Calculated properties

a Sr3HfTi2O9(10-12) slab (space group P-3m1) (a half-occupied layer of O termination above Sr3HfTi2O3, from the bulk band edges) was studied in DFT-r2SCAN, where its ionization potential equals 6.39 eV.

Within r2SCAN+rVV10 with HSE06 band edges, Zn_In in cubic indium arsenide (space group F-43m) is found to have an ε(0/-1) − E_v of 0.02 eV and an E_c − ε(0/-1) of 0.40 eV. Experiment gives InAs (F-43m) a defect level above the valence band of 25 meV (for Zn, acceptor).

dicalcium aluminate (space group Fmmm) was studied in r2SCAN with HSE06 band edges, where its p-type doping limit above the VBM equals 0.49 eV and its n-type doping limit below the CBM equals 0.24 eV.

C5H12BaCl2O11P2 (space group C2/m) was studied in r2SCAN+rVV10, where its monolayer thickness between outermost atomic centers equals 12.12 Å, its layer strain upon isolation from the bulk equals 0.0 %, its centre-to-centre layer separation in the crystal equals 12.54 Å and its min. interlayer contact length equals 2.53 Å.

Within r2SCAN+U, the (001) surface of MnGeO3 (space group C2/c) (ending in O over O and O, from the bulk band edges) is found to have an electron affinity χ of 4.21 eV.

Within DFT-r2SCAN, an isolated Pd solute atom in YMgAg (space group P-62m) (remark: it replaces Ag) is found to have a heat of solution ΔH_sol at the solubility limit of 0.00 eV and a misfit volume ΔV of -5.7 Å³ per solute atom.

double perovskite Ca2FeReO6 was studied in DFT-r2SCAN, where its saturation magnetic polarisation J_s equals 0.31 T and its spin polarization at the Fermi level equals -100 %. When it is measured, the saturation moment per atom is 0.24 μB (double perovskite).

a Sr3CoIrO6(01-12) slab (space group R-3c) (a half-occupied layer of SrCo termination above O, from the bulk band edges) was studied in DFT-HSE06, where its electron affinity χ equals 1.38 eV.

Within r2SCAN with HSE06 band edges, O_i in post-aragonite barium carbonate (remark: further charges may be stable) is found to have a zero-phonon line energy E_ZPL for capture of an electron by the defect with charge -1 of 4.15 eV, a structural relaxation energy after a defect of charge -1 captures an electron of 1.92 eV, a mean phonon energy of the q → q − 1 electron-capture transition with q = -1 of 87 meV, a lower-bound estimate of the Huang–Rhys parameter S for electron trapping in charge state -1 of 22.0, a classical activation energy for non-radiative electron capture by a centre of charge -1 of 0.64 eV and a luminescence peak if a centre of charge -1 captures an electron radiatively of 2.23 eV.

Within r2SCAN with HSE06 band edges, F_O in huntite (CaMg3(CO3)4) (Wyck. 9e, frac. coords [0.86, 0, 0.5]) is found to have an E_ZPL (hole capture, initial charge 0) of 3.81 eV, a lattice reorganization energy λ (h⁺ capture, initial q = 0) of 2.65 eV, a mean phonon energy of the q → q + 1 hole-capture transition with q = 0 of 76 meV, a lower-bound Huang-Rhys factor for capture of a hole by the defect with charge 0 of 34.6, a classical hole capture barrier (q = 0) of 0.13 eV and a free-to-bound emission peak (radiative hole capture, initial q = 0) of 1.16 eV.

The V_Hf–V_O center in zircon-type hafnium silicate was studied in DFT-HSE06, where its total magnetisation (charge state 0) equals 0 μB, its total magnetisation (charge state -2) equals 0 μB and its total magnetisation (charge state -3) equals 1 μB.

Se on As's site in Ca3Ge2As4 (space group P21/c) (site 4e at 0.0 0.56 0.75, in the growth that favours it most) was studied in r2SCAN with HSE06 band edges (remark: further charges may be stable), where its formation energy with the Fermi level at midgap equals 0.91 eV.

O on P's site in MgSnAsP (space group I212121) was studied in DFT-HSE06, where its ε(+1/0) − E_v equals 0.63 eV, its E_c − ε(+1/0) equals 1.08 eV, its ε(0/-1) − E_v equals 0.96 eV and its E_c − ε(0/-1) equals 0.75 eV.

N_Se in CuAlSnSe4 (space group I-4) (in the growth environment that most promotes this defect) was studied in r2SCAN+rVV10 with HSE06 band edges (remark: further charges may be stable), where its formation energy with the Fermi level at midgap equals 2.75 eV.

Within r2SCAN with HSE06 band edges, V_Se in sodium triselenide (space group Pnma) (4c site (0.25, 0.25, 0.84), most favorable growth conditions for this defect) (remark: further charges may be stable) is found to have a formation energy in the 0 charge state with the Fermi level at the valence band maximum of 0.69 eV.

Within r2SCAN+U, rutile MnF2 (space group P42/mnm) is found to have an average volume per atom of 13.2 Å³ per atom. Experiment gives it a volume of 13.11 Å³/atom (diffraction).

Neutral V_O in delafossite silver gallium oxide (space group R-3m) (oxygen chemical potential at its upper limit) was studied in DFT-r2SCAN, where its defect formation enthalpy ΔH_f equals 4.07 eV.

Within DFT-r2SCAN, a randomly mixed alloy of Ba0.5Sr0.5Cu2O2 (space group I41/amd) is found to have an E_f of -1.51 eV/atom.

Within DFT-HSE06, Al on Si's site in BaSrMgSi2O7 (space group P21) (site 2a at 0.46 0.2 0.88) is found to have an ε(0/-1) − E_v of 1.12 eV and an E_c − ε(0/-1) of 5.17 eV.

Ni_Ba in tetragonal barium titanate (in the growth environment that most promotes this defect) was studied in r2SCAN with HSE06 band edges (remark: further charges may be stable; By its imaginary polar vibration the perfect crystal would distort at 0 K, and these numbers are for the undistorted form), where its formation energy in the +2 charge state with the Fermi level at the valence band maximum equals -0.47 eV, its formation energy in the +1 charge state with the Fermi level at the valence band maximum equals -0.01 eV, its formation energy in the 0 charge state with the Fermi level at the valence band maximum equals 1.54 eV, its formation energy in the -1 charge state with the Fermi level at the valence band maximum equals 4.46 eV and its formation energy in the -2 charge state with the Fermi level at the valence band maximum equals 8.45 eV.

La_Sr in beta-strontium imide was studied in r2SCAN with HSE06 band edges, where its ε(+1/0) − E_v equals 3.16 eV and its E_c − ε(+1/0) equals 0.01 eV.

Within HSE06 on a learned potential's paths, Zn migration by the vacancy mechanism in ilmenite-type ZnTiO3 (space group R-3) (charge: 2, path: the easiest) is found to have an activation barrier for hopping of 0.69 eV.

The (100) surface of Fe2NiGa (space group F-43m) (ending in half a plane of FeGa over FeNi) was studied in DFT-r2SCAN, where its Fe magnetic moment (topmost sites, within atomic spheres) equals 3.12 μB and its Ni magnetic moment (topmost sites, within atomic spheres) equals 0.61 μB.

Within DFT-r2SCAN, a Cd3BeS4(102) slab (space group I-42m) (S termination above Cd3BeS2) is found to have an azimuthally averaged tensile surface stress of 0.1 N/m.